Simulation summary

crystal, space group, functional, volume per atom [A^3/atom], expt.
CoAgAl, I4mm, MACE-MPA-0 (machine-learned potential), 14, -
ScGa2AlO6, R3, PBEsol, 10, -
NaSc3HgSbAs3, R3m, PBE, 29, -
Sn3SiGe4, P-43m, PW91, 28, -
GaAlPSb, R3m, PBEsol, 25, -
beta-hafnium nitride bromide, -, PET-OMat-S+D3(BJ) (machine-learned potential), 18, HfNBr (Pmmn): volume 21.12 Å³/atom (diffraction)
InGaAl2N4, Pm, PET-OMat-S (machine-learned potential), 12, -
GeCo, Pm-3m, PET-OMat-S (machine-learned potential), 13, -
Cu2GaBSe4, I-4, LDA, 18, -
SiGe3, P3m1, rev-vdW-DF2, 23, -
GeSiO4, Pmn21, MACE-MPA-0 (machine-learned potential), 9, -
Zr5ScVTe2, Amm2, r2SCAN, 22, -
PtPdSi2, Pmc21, PBEsol, 15, -
SnSe2 (stannic selenide), Fd-3m, SevenNet-l3i5 (machine-learned potential), 28, SnSe2 (P-3m1): volume 25.64 Å³/atom (diffraction)
InGaPSb, P3m1, PBEsol, 27, -
Zr2NbC2N, P-3m1, PBEsol, 12, -
Ti2Ni2SiGe, P-4m2, MACE-MPA-0+D3(BJ) (machine-learned potential), 14, -
Zr4CN3, C2/m, r2SCAN, 12, -
hcp hafnium metal, P63/mmc, PBEsol, 22, volume 22.35 Å³/atom (diffraction)
YI3 (yttrium triiodide), R-3, LDA, 39, "volume 42.23 Å³/atom (293 K, diffraction)"
cubic perovskite strontium zirconium oxide, -, SevenNet-l3i5 (machine-learned potential), 15, SrZrO3 (Pnma): volume 13.79 Å³/atom (diffraction)
Au3Cd, Pm-3m, PET-MAD-S 1.6 (machine-learned potential), 18, Au3Cd (P4/mmm): volume 17.46 Å³/atom (diffraction)
NbMoW, P-3m1, LDA, 16, -
In4GaAlP6, Cm, PET-OMAD-S (machine-learned potential), 24, -
Sc3In2Ga3BAl3N12, P3, r²SCAN+D3(BJ)-ATM, 12, -
ZrVTeS7, P1, PBE, 20, -
HgMgZnSe3, P1, PBEsol, 26, -
Co2ZrSi2, I4/mmm, SevenNet-l3i5 (machine-learned potential), 14, -
NbB2 (niobium diboride), Cmmm, PBEsol, 9, -
FeB-type hafnium monosilicide, Pnma, PBEsol, 17, volume 16.97 Å³/atom (diffraction)
Sc2YGaN4, Pmmm, PBEsol, 12, -
orthorhombic lanthanum orthotantalate, -, PET-OMAD-S (machine-learned potential), 14, volume 13.70 Å³/atom (diffraction)